Computed values

formula	space group	case	theory	result	lab value
tetragonal ordered Mg0.8Hg0.2Se0.2Te0.8	I-4, #82	-	PET-OMat-S+D3(BJ) (machine-learned potential)	bulk modulus B_0 40 GPa	-
orthorhombic Ca2HfO4	Pbam, #55	(100) surface, 11.4 Å film	r²SCAN+SOC	calculated minimum direct energy gap 3.019 eV	-
rhombohedral Ru	R-3m, #166	(0001) surface, 10.7 Å film	OFR2	work function Φ 4.98 eV	Ru (P63/mmc): work function 5.4 eV ((0001) face)
SrPb2Se3	Immm	-	r²SCAN	enthalpy of formation -1.24 eV/atom	-
Al6C3N2	R-3m	Cd substituting for Al (next to 1 C and 3 N), 1 in 18	HSE06	substitution energy 3.53 eV	-
orthorhombic AgAlO2	Pna2_1, #33	point defect Nb_Al, 1 in 8	vdW-DF-cx	calculated maximum gap around the Fermi energy 0.846 eV; calculated gap between the highest occupied and lowest unoccupied levels 0.846 eV	AgAlO2 (Pna21): optical gap 2.8 eV (give or take 0.1, at an unstated temperature, by diffuse reflectance, on a powder)
GaAlSb2	I-42d	-	BLYP	m_e* 0.04 mₑ	-
L12 PdCu3	-	-	r²SCAN+D3(BJ)	average DOS within approximately ±0.4 eV of the Fermi level 0.346 states/eV per atom	-